Relaxed structures from a DFT study of interstitial Pt in Si (Fd-3m)

They can include metastable forms and reference structures, such as a clean host or a free molecule. Learned potentials proposed many of the starting structures, and made any amorphous part.

A periodic cell (PtSi54, charge +2, net moment 2 μB), relaxed in DD-RSH-CAM:
55
Lattice="8.1665 -8.1665 0 8.1665 0 8.1665 0 -8.1665 8.1665" pbc="T T T"
Si 7.462 -6.129 2.033
Si 4.761 -3.408 2.041
Si 2.036 -0.704 2.031
Si 8.869 -10.206 3.414
Si 6.129 -7.466 3.415
Si 3.405 -4.762 3.407
Si 7.53 -8.805 4.742
Si 10.242 -6.093 4.74
Si 4.75 -6.126 4.761
Si 2.041 -3.418 4.763
Si 7.464 -3.407 4.751
Si 4.759 -0.701 4.753
Si 8.834 -12.93 6.119
Si 11.563 -10.213 6.106
Si 6.21 -10.125 6.149
Si 3.406 -7.498 6.118
Si 8.884 -7.451 6.113
Si 6.123 -4.772 6.105
Si 4.772 -3.399 7.44
Si 7.499 -11.573 7.495
Si 4.759 -8.836 7.496
Si 10.251 -8.813 7.46
Si 1.956 -6.21 7.466
Si 7.522 -6.084 7.461
Si 12.935 -6.123 7.507
Si 10.209 -3.396 7.509
Si 7.45 -0.718 7.5
Si 11.54 -12.968 8.681
Si 6.124 -12.918 8.85
Si 8.86 -10.141 8.797
Si 6.194 -7.474 8.797
Si 8.801 -15.697 8.873
Si 3.416 -10.21 8.853
Si 14.258 -10.242 8.873
Si 11.572 -7.467 8.862
Si 8.868 -4.762 8.862
Si 10.06 -11.603 10.165
Si 7.488 -8.847 10.219
Si 12.957 -8.801 10.202
Si 4.728 -6.274 10.16
Si 10.214 -6.121 10.223
Si 7.533 -3.378 10.201
Pt 12.245 -12.255 10.894
Si 11.541 -15.702 11.577
Si 8.798 -12.958 11.579
Si 14.437 -12.899 11.614
Si 6.118 -10.213 11.558
Si 11.604 -10.062 11.62
Si 8.845 -7.488 11.561
Si 10.139 -8.862 12.983
Si 7.472 -6.193 12.982
Si 12.96 -11.534 13.1
Si 14.249 -15.689 14.319
Si 11.561 -12.936 14.341
Si 8.81 -10.252 14.318

A periodic cell (PtSi54, charge +2), relaxed in DD-RSH-CAM with forces of up to 0.13 eV/Å left:
55
Lattice="8.1665 -8.1665 0 8.1665 0 8.1665 0 -8.1665 8.1665" pbc="T T T"
Si 7.47 -6.123 2.041
Si 4.759 -3.406 2.041
Si 2.044 -0.7 2.044
Si 8.863 -10.214 3.406
Si 6.121 -7.468 3.404
Si 3.406 -4.763 3.406
Si 7.516 -8.817 4.734
Si 10.237 -6.096 4.733
Si 4.753 -6.123 4.765
Si 2.046 -3.414 4.763
Si 7.459 -3.398 4.766
Si 4.768 -0.712 4.765
Si 8.865 -12.922 6.142
Si 6.166 -10.176 6.083
Si 11.561 -10.212 6.109
Si 3.411 -7.468 6.146
Si 8.877 -7.459 6.089
Si 6.123 -4.772 6.107
Si 4.78 -3.39 7.446
Si 7.466 -11.58 7.471
Si 4.755 -8.869 7.468
Si 10.242 -8.808 7.454
Si 2 -6.159 7.529
Si 7.528 -6.093 7.451
Si 12.938 -6.124 7.505
Si 10.209 -3.398 7.507
Si 7.454 -0.709 7.525
Si 11.587 -12.942 8.723
Si 8.834 -10.166 8.736
Si 6.18 -7.51 8.73
Si 3.411 -10.212 8.849
Si 11.564 -7.458 8.848
Si 8.874 -4.77 8.849
Si 8.818 -15.685 8.879
Si 6.12 -12.922 8.852
Si 14.261 -10.239 8.88
Si 7.491 -8.846 10.213
Si 12.935 -8.796 10.195
Si 4.848 -6.298 10.24
Si 10.21 -6.123 10.226
Si 7.535 -3.401 10.195
Si 10.04 -11.477 10.255
Pt 12.247 -12.253 10.892
Si 14.457 -13.025 11.524
Si 11.484 -10.038 11.54
Si 11.565 -15.706 11.586
Si 8.796 -12.935 11.585
Si 6.122 -10.213 11.554
Si 8.841 -7.49 11.567
Si 10.153 -8.826 13.05
Si 7.497 -6.169 13.044
Si 12.912 -11.56 13.058
Si 14.256 -15.694 14.326
Si 11.552 -12.946 14.334
Si 8.805 -10.242 14.33
